DFT results

Compound; Symmetry; Functional; Theoretical bandgap energy [eV]; experimental value
wolframite indium tantalate; P2/c, monoclinic; DFT-HSE06; 5.3; -
ScGaO3; C2/m, monoclinic; DFT-HSE06; 5.3; -
MgAl2S4 (magnesium thioaluminate); Fd-3m, cubic; r2SCAN+rVV10; 3.0; MgAl2S4 (Pnma): band gap = 4.14 eV (single crystal, 300 K, optical energy gap)
Ti6Sb2O; P-3m1; DFT-r2SCAN; 0.0; -
La2Zr2O5S2; I4/mmm, tetragonal; DFT-HSE06; 3.3; -
ZnBeSe2; I-42d, tetragonal; DFT-HSE06; 3.6; -
MgGeF6; R-3; DD-r2SCANH with spin-orbit coupling; 13.1; -
Na4CaBi2; R-3m, rhombohedral; G0W0 with spin-orbit coupling; 0.6; -